Calculated properties

Crystal & Symmetry & Case & observed & Functional & Remark & Result \\
\hline
Ruddlesden–Popper bilayer strontium ruthenate & I4/mmm & (110)-plane biaxial strain: +1% & - & r2SCAN+D3(BJ) & - & mean density of states in a window of roughly ±0.4 eV centred on EF 0.265 states/eV per atom; spin polarisation near the Fermi level -82.71 %; largest on-site spin moment 1.255 μB \\
ordered GaP0.5Sb0.5 & P3m1 & ordering with P3m1 symmetry, 50% of pairs unlike & - & HSE06 & - & calculated band-gap energy 0.0 eV \\
Ca3CdNb2O9 & P-3m1 & - & - & CHGNet 0.3.0 (machine-learned potential) & - & C11 25.15 GPa; C12 238.9 GPa; C13 72.52 GPa; C33 148.6 GPa; C44 -20.94 GPa \\
BC8 silicon & - & -3% axial strain in the [110] direction & - & HSE06 & - & energy relative to the unstrained structure 9.345 meV per atom; σ_uniaxial (tensile > 0) -5.586 GPa \\
tetragonal perovskite SRO & I4/mcm & at 3 GPa & SrRuO3 (Pnma): ordered moment = 1.4 μB (for Ru, at a low temperature, by neutron diffraction, on a powder) & LDA+SOC & - & mean density of states in a window of roughly ±0.2 eV centred on EF 0.732 states/eV per atom; largest on-site spin moment 0.805 μB; magnitude of the largest atomic orbital magnetic moment 0.015 μB \\
B2Al3AsSb4 & Cm & - & - & r2SCAN & - & density 4.687 g/cm³; nearest-neighbor distance averaged over all atoms 2.370 Å; unit cell dimension a 21.03 Å; unit-cell edge length b 4.008 Å; unit-cell parameter c 5.810 Å; conventional unit-cell parameter β 105.9 ° \\
LiAlSiGeO6 & P2 & +0.5% biaxial strain in the (010) plane & - & TASK & - & average electron effective mass 0.61 m0 \\
Ba2SbSiAs & P2_1/m & - & - & LDA & doubtful & mean density of states in a window of roughly ±0.2 eV centred on EF 0.192 states/eV per atom \\